First-principles data

At the r²SCAN level, TiMo2Sb [P4_2/mmc, tetragonal] shows a volume of 16.6 Å³/atom.
At the r²SCAN level, K2Po [I4/mmm, tetragonal] shows a volume of 48.8 Å³/atom.
At the HSE level, K2BaW2O8 [R-3m] shows a volume of 17.8 Å³/atom.
At the PET-OMat-S (machine-learned potential) level, ordered MgHf0.5Zr0.5N2 [P2/m, monoclinic] shows a volume of 11.5 Å³/atom.
According to PET-OMat-S (machine-learned potential), tetragonal zircon BiVO4 [I41/amd] has a volume of 14.9 Å³/atom. In experiments on it, the volume is 14.63 Å³/atom (diffraction).
According to r²SCAN+D4, pyroxene-type BiGaO3 ([001] axis strained uniaxially by -1.2%) has a volume of 13.7 Å³/atom.
At the r²SCAN level, Ca3Hf2ZrN6 [C2/m, monoclinic] shows a volume of 13.1 Å³/atom.
At the HSE level, SnGe9 [I-4m2] shows a volume of 24.1 Å³/atom.